First-principles data

(010) AgCu2Sn surface in No. 11, 6.7-Å-thick slab; PBE; work function Φ: 4.46 eV
BiSb5Se3Te6 in No. 8, freestanding sheet, layer count 1; rVV10; ΔH_f: -0.12 eV/atom
(110) Co2FeAl surface in No. 123, 6.1-Å-thick slab; PBE; net magnetization: 1.28 μB per atom
ZrSnSe4 in No. 10, freestanding sheet, layer count 1; optB88-vdW; cleavage energy E_cl: 0.36 J m-2
Si3Ge2Sn in P3m1, (11-20) surface, 8.1 Å film, hydrogen-capped; r2SCAN (remark: doubtful: it includes the strain energy of another functional's geometry); surface formation energy with respect to the bulk and H2 molecules: 0.168 J m-2
NbWS4 in No. 8, freestanding sheet, layer count 1; r2SCAN+rVV10 (remark: doubtful: it includes the strain energy of another functional's geometry); ΔH_f: -1.05 eV/atom
Bi2Se3, freestanding sheet; HSE06+D3(BJ); E_vac − E_VBM: 6.37 eV
TaWS4 in No. 51, freestanding sheet, number of layers: 2; PBE+D3(BJ); cleavage energy E_cl: 0.59 J m-2
(010) alpha-PbF2 surface in No. 62, 9.6-Å-thick slab; PBE0@PBE; electron affinity (EA): 1.25 eV
ordered GeTe0.5S0.5, freestanding sheet; PW91; calculated bandgap: 1.13 eV
ordered Ge0.5Si0.5S2 in No. 82; PBE; hole effective mass (harmonic mean over directions): 1.240 m_e
ordered Hf0.5Zr0.5N in No. 187; PBEsol (remark: without LO-TO splitting); top zone-centre optical mode: 656 1/cm
ZrTiN2 in P4/mmm, (110) surface, 4.5 Å film; PBE; work function Φ: 2.52 eV
orthorhombic BaTiO3, neutral Ti vacancy, cell size N_atoms = 30; RPBE; net spin magnetisation per cell: 4 Bohr magnetons; largest on-site spin moment: 0.452 Bohr magnetons
(110) body-centered cubic Nb surface, 4.7-Å-thick slab; PBE; work function Φ: 4.42 eV [experimental value: work function 4.63 eV ((110) face)]
(11-20) HgZnSSe surface in No. 156, 4.0-Å-thick slab; rSCAN (remark: doubtful: it includes the strain energy of another functional's geometry); surface energy σ: 0.19 J m-2